DFT results

CoNi5 (No. 123) by DFT-PBEsol => mean atomic volume 10 Å3/atom
AlAs2Ga2InP2 (No. 6) by DFT-HSE06 => mean atomic volume 23 Å3/atom
Co2Fe3 (No. 123) by DFT-PBEsol => mean atomic volume 11 Å3/atom
InSbSn2Te5 (No. 36) by rVV10 => mean atomic volume 34 Å3/atom
Ni2RhSc3Sn3 (No. 189) by DFT-PBEsol => mean atomic volume 18 Å3/atom
Ca2N3P (No. 64) by DFT-PBEsol => mean atomic volume 12 Å3/atom
NpSb2Y (No. 123) by MS1 => mean atomic volume 29 Å3/atom
CaMgS2 (Pmmn) by DFT-PBEsol => mean atomic volume 21 Å3/atom
As4NiPdSr2 (No. 6) by DFT-PBEsol => mean atomic volume 21 Å3/atom
H3HoO3 (No. 176) by DFT-r2SCAN => mean atomic volume 9 Å3/atom; vs measured: volume 8.63 Å³/atom (diffraction)
As2O8SiSr (No. 12) by r2SCAN+D4 => mean atomic volume 12 Å3/atom
CuZn (No. 227) by DFT-PBEsol => mean atomic volume 12 Å3/atom; vs measured: CuZn (Pm-3m): volume 12.77 Å³/atom (diffraction)
Cd2ZnSeTe2 (Cm) by DFT-PBEsol => mean atomic volume 30 Å3/atom
Al3As4Ga (No. 215) by DFT-r2SCAN => mean atomic volume 23 Å3/atom
AlP (No. 136) by DFT-HSE06 => mean atomic volume 22 Å3/atom
Al2Ge4Sr3 (No. 12) by PET-OMAD-S (machine-learned potential) => mean atomic volume 24 Å3/atom